DFT results

[vdW-DF-C09] hexagonal O4TiW (P-6m2): ΔH_f = -2.48 eV/atom
[SevenNet-l3i5 (machine-learned potential)] HfZr2TiO8 (Amm2): ΔH_f = -3.22 eV/atom
[r²SCAN] half-Heusler GeNiTi: ΔH_f = -0.76 eV/atom
[GGA-PBE] LaNbO4 (P-4m2): ΔH_f = -2.79 eV/atom
[PET-MAD-S 1.6 (machine-learned potential)] gamma-Ge3N4 (Fd-3m): ΔH_f = -0.08 eV/atom; vs lab value: Ge3N4 (phase not stated): formation enthalpy -65.3 kJ/mol (298 K)
[GGA-PBEsol] tetragonal CuHfO4Sr (I4mm): ΔH_f = -2.48 eV/atom
[GGA-PBE] tetragonal C2TiV (P4/mmm): ΔH_f = -0.69 eV/atom
[PET-OMat-S (machine-learned potential)] orthorhombic CdHg2SeTe2 (Imm2): ΔH_f = -0.28 eV/atom
[PET-OMat-S (machine-learned potential)] Ti2CN (C2/m): ΔH_f = -1.36 eV/atom
[TPSS] ilmenite cadmium metastannate (R-3) (remark: doubtful: it includes the strain energy of another functional's geometry): ΔH_f = -1.54 eV/atom
[optB88-vdW] Pd2NiPtGe4 (Pm): ΔH_f = -0.39 eV/atom
[SevenNet-l3i5 (machine-learned potential)] Sn2GeSi3N8 (Pm): ΔH_f = -0.39 eV/atom
[r2SCAN+rVV10] tetragonal HfO6Pb2Ti (P4mm) (remark: doubtful: it includes the strain energy of another functional's geometry): ΔH_f = -2.80 eV/atom
[PET-MAD-S 1.6 (machine-learned potential)] rhombohedral sodium bismuth tetrafluoride (NaBiF4) (R-3m): ΔH_f = -2.72 eV/atom
[SevenNet-0 (machine-learned potential)] monoclinic ordered Sn0.25Si0.75O2 (C2/m): ΔH_f = -2.31 eV/atom
[PET-MAD-S 1.6 (machine-learned potential)] Pb3Sn2S5 (C2/m): ΔH_f = -0.59 eV/atom
[GGA-PBEsol] Mg5ZnSe6 (Cmmm): ΔH_f = -1.11 eV/atom
[r²SCAN] tetragonal AlLa2LuO6 (P4/mmm): ΔH_f = -3.50 eV/atom
[GGA-PBE] G-phase Mg6Ni16Si7: ΔH_f = -0.55 eV/atom
[SevenNet-0 (machine-learned potential)] Li3AgAuF5 (Imm2) (remark: doubtful: it includes the strain energy of another functional's geometry): ΔH_f = -2.02 eV/atom
[r2SCAN+D3(BJ)] orthorhombic AlAs2B3N2 (Imm2): ΔH_f = -0.11 eV/atom
[LDA] tetragonal B2OsRe2 (P4/mbm) (remark: doubtful: it includes the strain energy of another functional's geometry): ΔH_f = -0.06 eV/atom
[AM05] tetragonal HgNaSc2Te4 (P4/mmm): ΔH_f = -0.83 eV/atom
[GGA-PBEsol] tetragonal AgAlCoTi (P4mm): ΔH_f = -0.31 eV/atom
[optB88-vdW] FeB-type thorium monosilicide (remark: doubtful: it includes the strain energy of another functional's geometry): ΔH_f = -0.65 eV/atom; vs lab value: formation enthalpy -128 kJ/mol (orthorhombic, 298 K)
[LDA] PbSi4C3Ge2 (P3m1) (remark: doubtful: it includes the strain energy of another functional's geometry): ΔH_f = 0.14 eV/atom
[r²SCAN] VTaNbC3 (P3m1): ΔH_f = -0.64 eV/atom
[GGA-PBE] cubic GaLa2O6Sc (Fm-3m) (remark: doubtful: it includes the strain energy of another functional's geometry): ΔH_f = -2.93 eV/atom
[AM05] orthorhombic lithium metatantalate (LiTaO3) (Cmcm): ΔH_f = -2.57 eV/atom; vs lab value: LiTaO3 (rhombohedral, R3c): formation enthalpy -1416 kJ/mol (powder, 298 K, oxide melt solution calorimetry with thermochemical cycle)
[r²SCAN] AgAl3 (C2/m), started as C2/m (remark: doubtful: it includes the strain energy of another functional's geometry): ΔH_f = 0.02 eV/atom
[SevenNet-0 (machine-learned potential)] orthorhombic diniobium pentoxide (Nb2O5) (Pbam): ΔH_f = -2.52 eV/atom; vs lab value: Nb2O5 (phase not stated): formation enthalpy -2.868 eV/atom (298 K)
[PET-OMat-S (machine-learned potential)] monoclinic Cu3Ni3Sn2 (Pm): ΔH_f = -0.09 eV/atom